| crystal | symmetry | case | method | remark | result | measured |
|---|---|---|---|---|---|---|
| V$_2$SiO$_5$ | #141 | -3% uniaxial strain along [001] | r2SCAN meta-GGA | doubtful: the gap is so narrow that the bands may be crossed or inverted | calculated E$_g$ 0.14 eV | - |
| Al3Pb | Pm-3m | - | PET-OMAD-S (machine-learned potential) | doubtful: the cell and its end members may not have kept one structure | enthalpy of mixing ΔH$_{mix}$ with respect to pure Fm-3m lead and Fm-3m aluminum 278.1 meV atom⁻¹ | - |
| ordered Mg$_{0.8}$Zn$_{0.2}$Se | #160 | +1.5% uniaxial strain along [1-100] | AM05 | - | calculated lowest direct band-gap energy E$_{dir}$ 2.042 eV | - |
| SrS$_2$ | #15 | - | DFT-LDA | - | calculated lowest direct band-gap energy E$_{dir}$ 1.362 eV | - |
| ZrTiGe$_2$O$_8$ | #82 | - | DFT (PBEsol) | - | average volume per atom 9.9 Å³/atom | - |
| Mg$_2$CdZn$_2$S$_5$ | #119 | - | PET-OMAD-S (machine-learned potential) | without LO-TO splitting | highest-frequency Γ mode without LO–TO splitting 390 1/cm | - |
| Cd2Sn2P3Sb | C2 | +4.5% biaxial strain in the (010) plane | HISS | - | calculated lowest direct band-gap energy E$_{dir}$ 0.767 eV; strain energy 28.25 meV atom⁻¹; average in-plane stress (tensile positive) 3.574 GPa | - |
| AuAsS | #62 | on the lattice of CuAsS | HSE06 hybrid DFT | - | calculated E$_g$ 0.00 eV | - |
| InGaSb$_2$Se$_2$Te$_4$ | #6 | - | rVV10 | - | formation energy -0.20 eV per atom | - |
| In2Ga2N3As | Pmm2 | - | DFT (PBEsol) | - | incompressibility 120 GPa | - |
| KBaYWO$_6$ | #216 | - | DFT (PBEsol) | - | VRH shear modulus G 79.50 GPa; Hill Young's modulus E$_H$ 201.9 GPa; c$_{11}$ 305.1 GPa; c$_{12}$ 66.70 GPa; c$_{44}$ 60.30 GPa | - |
| MgHgSeTe | #160 | - | r2SCAN meta-GGA | without LO-TO splitting | highest-frequency Γ mode without LO–TO splitting 244 1/cm | - |
| Ta$_2$Ni$_4$Al$_3$Ge$_3$ | #139 | - | MS-B86bl | - | calculated E$_g$ 0.00 eV | - |
| ScCa$_2$BiO$_6$ | #146 | +3.38% shear strain between [0001] and [11-20] | HSE06 hybrid DFT | - | calculated E$_g$ 3.83 eV | - |
| Sn4SSeTe2 | Pmm2 | - | DFT (PBEsol) | without LO-TO splitting | highest-frequency Γ mode without LO–TO splitting 160 1/cm | - |
| InGa$_4$P$_2$As$_3$ | #160 | at 1 GPa | r2SCAN+rVV10 | - | calculated lowest direct band-gap energy E$_{dir}$ 1.045 eV | - |
| CaZnOS | #186 | -1.5% uniaxial strain along [11-20] | r2SCAN meta-GGA | without LO-TO splitting | highest-frequency Γ mode without LO–TO splitting 623 1/cm | - |
| AgAlSTe | #9 | - | HSE06 hybrid DFT | - | effective mass of electrons 0.18 mₑ | - |
| zinc-blende MgTe | - | +1.6% biaxial strain in the (001) plane | DD-RSH-CAM | - | calculated E$_g$ 3.49 eV | unstrained MgTe (F-43m): band gap 3.5 eV (quoted in the Experimental column of Table 1) |
| PbSnZn$_2$Te$_4$ | #12 | - | HSE06 hybrid DFT | - | formation energy -0.30 eV per atom | - |
| HfTiTe4 | Imm2 | - | r2SCAN meta-GGA | - | ρ$_{calc}$ 6.670 g/cm3; cell parameter a 5.635 angstrom; lattice constant b 5.636 angstrom; unit-cell parameter c 11.55 angstrom | - |
| ordered Sc$_{0.2}$Ga$_{0.8}$N | #119 | on the lattice of ScAl4N5 | HSE06 hybrid DFT | - | calculated E$_g$ 3.46 eV | - |
| HfNbCSn | P63mc | - | r2SCAN meta-GGA | - | cell parameter a 3.262 angstrom; unit-cell parameter c 14.30 angstrom; ρ$_{calc}$ 10.13 g/cm3; avg. NN distance r$_{NN}$ 2.423 angstrom | - |
| TiGe$_2$ | #139 | on the lattice of WGe2 | SOGGA11 | without LO-TO splitting | highest-frequency Γ mode without LO–TO splitting 237 1/cm | - |